Within HSE06@PBE, ordered Mg0.5Hg0.5S in R3m is found to have a calculated widest gap near the Fermi level of 1.710 eV and a calculated gap between filled and empty levels of 1.710 eV. Si2GeC in P-4m2 was studied in DFT-r2SCAN, where its volume equals 15.2 Å³/atom. Within DFT-PBEsol, Mg4Al3InP4O20 in P1 is found to have a mean distance from In to its 4 nearest neighbours of 2.014 Å. A sheet of In2SeS in P3m1 (2 layers) was studied in PBE+D3(BJ) (remark: doubtful), where its electron affinity equals 4.85 eV. N at the O position (6-fold site) in strontium gallium tantalate (Sr2GaTaO6) in I4/m (substituted fraction x = 1/24) was studied in DFT-PBE, where its substitution energy equals 5.26 eV. Within DFT-PBEsol, bcc elemental iron (110) in Im-3m (16.0 Å slab) is found to have a density of states within about 0.2 eV of the Fermi level of 1.048 states/eV per atom, a spin polarisation near the Fermi level of 22.96 % and a largest spin moment on one atom of 2.557 μB. WReS3Te in P21/m was studied in r2SCAN+rVV10, where its density of states within about 0.4 eV of the Fermi level equals 0.358 states/eV per atom. The (10-10) face of magnesium monosulfide (MgS) in P63mc (3.5 Å slab) was studied in PBE0@PBE, where its electron affinity equals 2.00 eV. Measurements on V4GaS8 (F-43m) find a volume of 17.34 Å³/atom (diffraction). cubic V4GaS8 was studied in MACE-MPA-0 (machine-learned potential), where its volume equals 17.7 Å³/atom. Within DFT-PBEsol, ordered SnSe0.5Te0.5 (11-20) in R-3m (8.6 Å slab) is found to have a surface energy of 0.32 J/m2. Within DFT-PBEsol, Sn substituting for Pb (next to 10 Pb and 2 Sb) in Pb4Sb in P-1 (1 in 28) (remark: doubtful: the cells may differ in a second way, such as a distortion that only some of them made, so their differences needn't come from the stated change) is found to have a density of states within about 0.4 eV of the Fermi level of 0.549 states/eV per atom. A nanosheet of Y4C4IBr3 was studied in DFT-PBE, where its mean distance to the nearest neighbour equals 2.202 Å, its height between the outermost atoms equals 6.879 Å, its lattice constant a equals 3.825 Å, its lattice constant b equals 7.097 Å, its mean distance from Br to its 3 nearest neighbours equals 2.954 Å and its mean distance from I to its 3 nearest neighbours equals 3.145 Å. Within WC, MgCdZn3Se5 (magnesium cadmium zinc selenide) in R3m (remark: doubtful: it includes the strain energy of another functional's geometry) is found to have an energy of formation of -0.73 eV/atom. Within DFT-PBE, TiNbRu4Al2 intermetallic in R-3m is found to have a lowest optical phonon at the zone centre (negative if imaginary) of 140.1 cm⁻¹. ReVS3Te in Pmn21 was studied in SCAN, where its hole mass (harmonic mean over directions) equals 1.402 m_e. Within rev-vdW-DF2, a neutral Te-site vacancy (site 5 of 7) in GeBiSb3Te7 in P3m1 (calculated in a cell of 36 atoms) is found to have a calculated widest gap near the Fermi level of 0.282 eV and a calculated gap between filled and empty levels of 0.282 eV. Within DFT-PBE, vanadium at the W position (site 1 of 3) in ordered W0.375Mo0.625N in Cm (substituted fraction x = 1/6) is found to have a density of states within about 0.4 eV of the Fermi level of 0.428 states/eV per atom. Within DFT (LDA), a sheet of CdSiCl6 in R3 (2 layers) is found to have a calculated band gap of 3.46 eV. Sc3InAlN5 in I4mm was studied in DFT-PBEsol, where its volume equals 11.0 Å³/atom. Within MACE-MPA-0+D3(BJ) (machine-learned potential), In3AlP3Sb in Cm is found to have a volume of 26.2 Å³/atom. Sb at the Ge position in A15 triniobium germanide in Pm-3n (substituted fraction x = 1/8) was studied in DFT-r2SCAN, where its lattice constant a equals 5.162 Å, its mean distance from the doped site to its 12 nearest neighbours equals 2.940 Å and its change in volume per atom equals 1.067 %. Within r2SCAN+D3(BJ), CuPt-ordered GaAlAs2 in R3m is found to have a calculated widest gap near the Fermi level of 1.147 eV and a calculated gap between filled and empty levels of 1.147 eV. Co at the Fe position in B20 iron monosilicide (25% Co-doped) was studied in WC (remark: doubtful: the moment doesn't fit the electron count, so bands are partly filled on this k-mesh), where its net spin moment of the cell equals 2.421 μB and its largest spin moment on one atom equals 0.758 μB. Within DFT-PBEsol, the (11-20) face of nickeline (nickel monoarsenide) (5.5 Å slab) (remark: doubtful: it includes the strain energy of another functional's geometry) is found to have a surface energy of 1.24 J/m2. A neutral Mg-on-Zn antisite in MgZn3O4 in Pm-3m (32-atom cell, from the pure elements) was studied in PBEsol+D3 (remark: doubtful: it includes the strain energy of another functional's geometry), where its defect formation energy equals -2.77 eV. Within PBE+D3(BJ), Bi at the Se position (site 2 of 4) in ordered W0.5Mo0.5Se2 in P-3m1 (substituted fraction x = 1/24) is found to have a lattice constant a of 3.281 Å, a lattice constant c of 25.78 Å, a mean distance from the doped site to its 3 nearest neighbours of 2.881 Å and a change in volume per atom of 1.121 %. Experiment gives SnS (Pnma) an electron affinity of 3.65 eV (single crystal, 300 K, XPS and IPES). Within DFT (LDA), a sheet of α-SnS in Pnma (3 layers) is found to have an electron affinity of 3.83 eV. A (110) film of Al (about 10 Å thick, with Co for the outermost Al) was studied in LDA (VWN), where its calculated band gap equals 0.00 eV. Within PW91, Pb3S2Se in C2/m (remark: doubtful) is found to have a hole mass (harmonic mean over directions) of 0.138 m_e. In the lab, WMoS2Se2 (alloy, P63/mmc) shows an optical gap of 1.74 eV (nanostructure, UV-Vis absorbance). Within HSE06@PBE, WMoS2Se2 in P-6m2 is found to have a calculated widest gap near the Fermi level of 1.091 eV and a calculated gap between filled and empty levels of 1.091 eV. Within DFT-r2SCAN, monoclinic cobalt monogermanide (100) (11.4 Å slab) is found to have a density of states within about 0.2 eV of the Fermi level of 0.618 states/eV per atom. Within TPSS, Sb at the Ge position in ordered Sn0.5Ge0.25Si0.25 in R3m (25% Sb-doped) is found to have a density of states within about 0.4 eV of the Fermi level of 0.240 states/eV per atom.